Computed values

* wurtzite InSb (space group P63mc): PET-OMAD-S (machine-learned potential) frequency of the lowest Γ-point optical mode (negative values denote imaginary frequencies) 32.89 cm-1
* Li$_{2}$HgSi$_{2}$O$_{6}$ (space group R$\bar{3}$, #148): MACE-MPA-0 (machine-learned potential) frequency of the lowest Γ-point optical mode (negative values denote imaginary frequencies) 42.39 cm-1
* HgZn$_{2}$S$_{2}$Se (space group P3m1, #156): DFT (LDA) frequency of the lowest Γ-point optical mode (negative values denote imaginary frequencies) 32.39 cm-1
* PbBi$_{2}$Te$_{4}$ (space group I$\bar{4}$m2, #119): DFT-PBE frequency of the lowest Γ-point optical mode (negative values denote imaginary frequencies) -72.29 cm-1
* quartz-type GeO$_{2}$: DFT-PBEsol frequency of the lowest Γ-point optical mode (negative values denote imaginary frequencies) 120.4 cm-1, direction-averaged optical dielectric constant 3.176; vs experiment: GeO2 (P42/mnm): electronic permittivity 4.4 (along c)
* Li$_{2}$CuSb (space group F$\bar{4}$3m, #216), biaxially strained by +1% in the (001) plane: DFT-PBEsol frequency of the lowest Γ-point optical mode (negative values denote imaginary frequencies) 127.1 cm-1
* CaZn$_{2}$Ga$_{2}$ (space group P4/nmm, #129): PET-OMAD-S (machine-learned potential) frequency of the lowest Γ-point optical mode (negative values denote imaginary frequencies) 64.21 cm-1
* SiGe (space group P2$_{1}$/m, #11), biaxially strained by +2% in the (001) plane: DFT (r2SCAN) frequency of the lowest Γ-point optical mode (negative values denote imaginary frequencies) 90.91 cm-1
* Ge3Sb4 (space group Fd-3m): PET-OMAD-S (machine-learned potential) frequency of the lowest Γ-point optical mode (negative values denote imaginary frequencies) -42.20 cm-1
* hexagonal diamond Si (space group P6$_{3}$/mmc, #194), +1% biaxial strain in (10$\bar{1}$0), no Poisson relaxation: LAK frequency of the lowest Γ-point optical mode (negative values denote imaginary frequencies) 139.8 cm-1
* layered LiNbO$_{2}$, biaxially strained by +1% in the (0001) plane: WC frequency of the lowest Γ-point optical mode (negative values denote imaginary frequencies) 65.08 cm-1
* Sn$_{2}$CGe (space group P$\bar{4}$m2, #115): MACE-MPA-0 (machine-learned potential) frequency of the lowest Γ-point optical mode (negative values denote imaginary frequencies) 91.95 cm-1
* In$_{4}$As$_{3}$P (space group P$\bar{4}$3m, #215), +2.4% biaxial strain in (001), no Poisson relaxation: PET-OMat-S (machine-learned potential) frequency of the lowest Γ-point optical mode (negative values denote imaginary frequencies) 57.14 cm-1
* ZrVC2 (space group R-3m): DFT-PBEsol frequency of the lowest Γ-point optical mode (negative values denote imaginary frequencies) 189.8 cm-1
* cubic perovskite CaMoO$_{3}$: PET-OMat-S (machine-learned potential) frequency of the lowest Γ-point optical mode (negative values denote imaginary frequencies) -114.6 cm-1
* KMgSb (space group P4/nmm, #129), biaxially strained by -1% in the (001) plane: DFT-PBE frequency of the lowest Γ-point optical mode (negative values denote imaginary frequencies) 73.70 cm-1
* CaAgAs (space group P$\bar{6}$2m, #189), biaxially strained by -1.6% in the (0001) plane: DFT-PBE frequency of the lowest Γ-point optical mode (negative values denote imaginary frequencies) 73.87 cm-1
* AgZrS$_{2}$ (space group R3m, #160): DFT-PBE frequency of the lowest Γ-point optical mode (negative values denote imaginary frequencies) 39.22 cm-1
* Nb4TaC2N3 (space group P-6m2): MACE-MPA-0 (machine-learned potential) frequency of the lowest Γ-point optical mode (negative values denote imaginary frequencies) 65.26 cm-1
* Pb$_{2}$GeSn (space group P$\bar{4}$m2, #115): vdW-DF-cx frequency of the lowest Γ-point optical mode (negative values denote imaginary frequencies) 18.45 cm-1
* rhombohedral GaLaO$_{3}$, +2.4% biaxial strain in (0001), no Poisson relaxation: PET-MAD-S 1.6+D3(BJ) (machine-learned potential) frequency of the lowest Γ-point optical mode (negative values denote imaginary frequencies) 68.11 cm-1
* ScAlN2 (space group P4/mmm), +1.6% biaxial strain in the (110) plane: DFT-PBEsol (remark: doubtful) frequency of the lowest Γ-point optical mode (negative values denote imaginary frequencies) 65.14 cm-1
* NiAs-type MnSe (space group P63/mmc), -0.5% uniaxial strain along [1-100]: PET-OMat-S (machine-learned potential) frequency of the lowest Γ-point optical mode (negative values denote imaginary frequencies) 127.1 cm-1
* β-Si$_{3}$N$_{4}$, uniaxial ε_[1$\bar{1}$00] = -3%, ε$_{⊥}$ = 0: DFT (r2SCAN) frequency of the lowest Γ-point optical mode (negative values denote imaginary frequencies) 169.8 cm-1
* Bi-I, under 3 GPa pressure: SevenNet-l3i5 (machine-learned potential) frequency of the lowest Γ-point optical mode (negative values denote imaginary frequencies) 62.35 cm-1
* As$_{2}$S$_{3}$, 2D form: PET-MAD-S 1.6 (machine-learned potential) (remark: doubtful: it relaxed to a cell whose proportions differ from the given one's by over 8%) frequency of the lowest Γ-point optical mode (negative values denote imaginary frequencies) 31.82 cm-1
* WCu (space group P4/mmm, #123), biaxially strained by -2% in the (001) plane: PET-OMAD-S (machine-learned potential) frequency of the lowest Γ-point optical mode (negative values denote imaginary frequencies) 141.4 cm-1
* ZnSnO$_{3}$ (space group R32, #155): LDA+U frequency of the lowest Γ-point optical mode (negative values denote imaginary frequencies) 109.1 cm-1
* ZnHgS$_{2}$ (space group P$\bar{4}$m2, #115), +0.75% strain applied along the [100] axis: DFT-PBE frequency of the lowest Γ-point optical mode (negative values denote imaginary frequencies) 29.47 cm-1
* MgLa3 (space group Pm-3m): MACE-MPA-0 (machine-learned potential) frequency of the lowest Γ-point optical mode (negative values denote imaginary frequencies) 31.78 cm-1
* Ti$_{3}$VWC$_{5}$ (space group R3m, #160): PET-OMAD-S (machine-learned potential) frequency of the lowest Γ-point optical mode (negative values denote imaginary frequencies) 91.87 cm-1
* 1T-PtSe2 (space group P-3m1), +2.4% biaxial strain in the (0001) plane: optB88-vdW (remark: doubtful: it relaxed to a cell whose proportions differ from the given one's by over 8%) frequency of the lowest Γ-point optical mode (negative values denote imaginary frequencies) 153.3 cm-1